Simulation summary

formula, symmetry, system, method, remark, result, measured
La6Co2Pd, P-31m, "(11-20) face, 3.5 Å film", r²SCAN+rVV10, doubtful, average DOS within approximately ±0.2 eV of the Fermi level 1.157 states/eV per atom, -
MgNi3F8, R-3m, "free-standing 2D crystal, 1 layer", PBEsol+SOC, -, net magnetization 0.5 Bohr magnetons per atom, -
LaAuSi, P63/mmc, -, optPBE-vdW, -, average DOS within approximately ±0.4 eV of the Fermi level 0.568 states/eV per atom, -
LaYAl2, P4/mmm, "(110) face, 5.2 Å film", DFT-r2SCAN, -, average distance from each atom to its closest neighbor 3.138 Å; z_max − z_min of the slab's atomic positions 3.371 Å; minimum atomic pair distance r_min 3.084 Å, -
P, P-3m1, "free-standing 2D crystal, 3 layers", TASK, -, ionisation energy 5.4 eV, -
TiCo2Al3, P4/mmm, "neutral Ti-on-Al antisite (8-fold site), 24-atom cell, from the pure elements", DFT-r2SCAN, -, energy of formation 0.0 eV, -
TiFePt2, I4/mmm, -, DFT-PBEsol, -, net magnetization 0.6 Bohr magnetons per atom, -
ordered PtS0.75Se1.25, -, "bismuth on the platinum site (site 4 of 4) in a sheet, 12.5% Bi", vdW-DF2, doubtful, E_vac − E_F 5.2 eV, -
HfNi2Si2, I4/mmm, -, DFT-PBEsol, -, average DOS within approximately ±0.4 eV of the Fermi level 0.563 states/eV per atom, -
ordered AlAs0.75Sb0.25, I212121, "sulfur on the antimony site, 1 in 4", DFT-HSE06, -, calculated largest gap near E_F 1.499 eV; calculated highest occupied to lowest unoccupied eigenvalue gap 0.000 eV, -
CaMnF6, Fm-3m, "Sb substituting for Ca, 1 in 4", BEEF-vdW, -, calculated largest gap near E_F 1.824 eV; calculated highest occupied to lowest unoccupied eigenvalue gap 1.824 eV, -
RhCo2, Fd-3m, "neutral cobalt vacancy, 24-atom cell, Co-rich", optPBE-vdW, doubtful: it includes the strain energy of another functional's geometry, energy of formation 0.3 eV, -
Mg2YSi2, P2/m, -, DFT-r2SCAN, -, cell length a 4.179 Å; unit-cell edge length b 4.165 Å; unit-cell edge length c 5.772 Å, -
HfMo3Se2Te6, P3m1, "chlorine on the tellurium site (site 5 of 6), 1 in 24", r²SCAN+rVV10, -, "cell length a 3.560 Å; unit-cell edge length c 27.58 Å; ⟨d_NN⟩ (dopant site, 3-fold coordination) 2.486 Å; relative change in mean atomic volume -0.957 %", -
Zn3Ta2O8, C2/c, "bismuth on the zinc site (site 1 of 2), 1 in 6", HISS, -, calculated largest gap near E_F 3.466 eV; calculated highest occupied to lowest unoccupied eigenvalue gap 1.500 eV; total spin magnetic moment of the cell 1 Bohr magnetons; maximum spin magnetic moment on a single atom 0.191 Bohr magnetons, "undoped Zn3Ta2O8 (C2/c): band gap = 4.5 eV (powder, UV-Vis diffuse reflectance)"
Li3CuCl4, R3m, "(11-20) surface, 9.5 Å film", DFT-HSE06, -, surface energy γ 0.2 J/m², -